- ErPtSb [F-43m]: HSE06 (remark: 4f levels left out) calculated bandgap 0.67 eV
- LaHBr [R$\bar{3}$m, no. 166]: vdW-DF3-opt2 calculated bandgap 0.00 eV
- CaTiN2 [Pmmn]: r²SCAN calculated bandgap 1.09 eV
- rock-salt magnesium selenide [Fm$\bar{3}$m, no. 225]: r2SCANh calculated bandgap 3.01 eV; vs lab value: MgSe (zinc blende, F-43m): band gap 4.05 eV (300 K)
- LiClO$_{4}$·H$_{2}$O [P1, no. 1]: DD-RSH-CAM calculated bandgap 11.99 eV
- Rb2Ag2SiTe4 [Ibam]: TASK calculated bandgap 1.96 eV
- enargite Cu$_{3}$AsS$_{4}$: HSE06 calculated bandgap 0.94 eV; vs lab value: band gap 1.24 eV
- sodium gold phosphide (Na$_{2}$AuP) [Cmcm, no. 63]: HSE06 calculated bandgap 0.73 eV
- NaNiF3 [Pnma]: r²SCAN calculated bandgap 3.34 eV
- Ba$_{2}$La$_{2}$Cu$_{2}$ZnSiO$_{10}$ [Aea2, no. 41]: HSE06 calculated bandgap 3.00 eV
- K2NiF4-type Cs2CdCl4 [I4/mmm]: HSE06 calculated bandgap 4.52 eV; vs lab value: Cs2CdCl4 (Ruddlesden-Popper n=1, I4/mmm): optical gap 4.91 eV (nanostructure, 11 nm, diffuse reflectance UV-vis)
- KLi$_{6}$AsSe$_{2}$ [R$\bar{3}$m, no. 166], start: r²SCAN: GW (G0W0 from r2SCAN) calculated bandgap 3.29 eV
- AgBi$_{2}$S$_{3}$Cl [P2$_{1}$/m, no. 11]: HSE06 calculated bandgap 1.45 eV
- Ba$_{2}$SbBr [Fm$\bar{3}$m, no. 225]: r2SCAN+rVV10 calculated bandgap 1.28 eV
- Th$_{2}$SbI$_{2}$ [R$\bar{3}$m, no. 166]: r²SCAN calculated bandgap 0.00 eV
- lithium iridium hydride (Li$_{2}$IrH$_{7}$) [P$\bar{4}$2m, no. 111]: r2SCAN+D4 calculated bandgap 3.76 eV
- TbNbO4 [C2/c]: HSE06 (remark: 4f levels left out) calculated bandgap 5.33 eV
- LiN3 [R-3m]: DD-r2SCANH calculated bandgap 6.92 eV
- NaLiS [P4/nmm]: r2SCAN+rVV10 calculated bandgap 3.89 eV
- tantalum rhenium palladium selenide (Ta$_{14}$Re$_{2}$PdSe$_{2}$) [I4/mmm, no. 139], spin polarisation off: r2SCAN+rVV10 calculated bandgap 0.00 eV
- ScHBrCl [P6$_{3}$mc, no. 186]: HSE06 calculated bandgap 3.86 eV
- TlAgAsTe$_{2}$ [P2$_{1}$/c, no. 14]: HSE06 calculated bandgap 1.12 eV
- Tl2PdI4Cl2 [#7]: HSE06 calculated bandgap 0.89 eV
- Cs$_{2}$HgSnPo$_{4}$ [I$\bar{4}$2m, no. 121], start: r²SCAN: GW (G0W0 from r2SCAN) calculated bandgap 1.15 eV
- potassium gold telluride (K$_{4}$Au$_{2}$Te) [Cmmm, no. 65]: HSE06 calculated bandgap 1.58 eV
- rubidium auride [F$\bar{4}$3m, no. 216]: PBE calculated bandgap 3.00 eV
- Li$_{2}$SiN$_{2}$ [I$\bar{4}$2d, no. 122]: HSE06 calculated bandgap 5.06 eV
- CaCu2O2 [I41/amd]: HSE06 calculated bandgap 2.68 eV
- orthorhombic lead bromide: DD-RSH-CAM with spin-orbit coupling calculated bandgap 4.05 eV; vs lab value: optical gap 3.93 eV (8 K, two-photon excitation spectroscopy)
- TlSbO3 [P-31c]: HSE06 calculated bandgap 3.53 eV
- ordered CsSr$_{0.5}$Ca$_{0.5}$Bi [Pccm, no. 49]: HSE06 calculated bandgap 1.48 eV
- elpasolite Cs$_{2}$LiLuCl$_{6}$: r2SCAN0 calculated bandgap 7.83 eV